[LDA] rutile SnO2, neutral V(Sn) defect, biaxially strained by +3% in the (001) plane, supercell of 24 atoms, oxygen-rich: E_form = 6.9 eV
[rev-vdW-DF2] Nb1 Ti1 [Cmmm, No. 65], (100) slab, 6.4 Å thin film: work function Φ = 3.8 eV
[rev-vdW-DF2] Hf1 Se2 Te2 Zr1 [Pm, No. 6], two-dimensional crystal, 2L (remark: doubtful: differences from other cells or methods may come from unequal k-meshes, smearings or other settings): D(E) averaged from about 0.2 eV below to about 0.2 eV above EF = 0.202 states/eV per atom
[r2SCAN] S3 Sb2, two-dimensional crystal: valence band maximum below the vacuum level = 6.2 eV
[PBEsol] ordered Sn0.5Ge0.5 [Imm2, No. 44], (010) slab, H-terminated 14.4 Å slab (remark: doubtful): work function Φ = 4.4 eV
[PBEsol] B6 La1 [Pm-3m, No. 221], (111) slab, 7.2 Å thin film: work function Φ = 4.5 eV; vs experiment: work function 2.9 eV (single crystal, (111) face, thermionic and retarding methods)
[r2SCAN] Ta3Nb [Fm-3m], Li substituting for Ta (next to 4 Nb and 4 Ta), 1 in 24: energy of substitution = 1.5 eV
[GLLB-SC] S2 W1 [P63/mmc, No. 194]: CBM effective mass = 0.52 m0
[PBEsol] Nb [I4/mmm, No. 139], neutral Nb(i) defect, biaxially strained by +1.5% in the (001) plane, supercell of 32 atoms, pure-element chemical potentials: E_form = 4.8 eV
[PBEsol] zinc-blende InP: V/N = 25 A^3/atom; vs experiment: volume 25.03 Å³/atom (diffraction)
[PBE+D3(BJ)] S1 Se1 W1 [P-3m1, No. 164]: a-axis lattice constant = 3.216 Å, lattice parameter c = 12.47 Å
[PBE] Co2 Rh1 [P-3m1, No. 164], (10-10) slab, 11.3 Å thin film: theoretical energy band gap = 0.0 eV
[PBE] orthorhombic PdS2: theoretical energy band gap = 0.0 eV; vs experiment: band gap 0.7 eV
[PBEsol] Cd2 S3 Se2 Zn3 [R3m, No. 160], (11-20) slab, 5.9 Å thin film: valence band maximum below the vacuum level = 5.9 eV
[LDA] Al2 Nb1 Ru4 Ti1 [R-3m, No. 166], Sn(Al) defect, 1/8 substitution (remark: doubtful: it includes the strain energy of another functional's geometry): energy of substitution = 0.7 eV
[PBEsol] C1 Ge4 Si2 Sn3 [Imm2, No. 44], (100) slab, 8.0 Å thin film: D(E) averaged from about 0.2 eV below to about 0.2 eV above EF = 0.405 states/eV per atom